Computed values

crystal  symmetry  system  functional  remark  atomic volume [A^3/atom]  measured
InB7N8  Cmm2, #35  under an applied pressure of 4 GPa  LDA  -  8.8  -
As2Te3 (diarsenic tritelluride)  C2/m, #12  -  PBE+D3(BJ)  -  27.2  volume = 28.47 Å³/atom (diffraction)
CrFeCo4Ge2  R-3m, #166  -  PET-OMat-S (machine-learned potential)  -  11.9  -
TiSn3S8  R-3m, #166  -  PBEsol  -  22.2  -
Si7Ge  P-43m, #215  +2.4% (001) biaxial strain  r2SCAN  -  21.0  -
L12 MnZn3  Pm-3m  -  PET-OMat-S (machine-learned potential)  not the ground state  12.9  volume = 14.38 Å³/atom (diffraction)
Fe2Ni4GeSi  P4/mmm, #123  -1% (001) biaxial strain  LDA  -  10.5  -
Sr3Ga2CrO8  P2_1, #4  -  PBE+U  -  13.1  -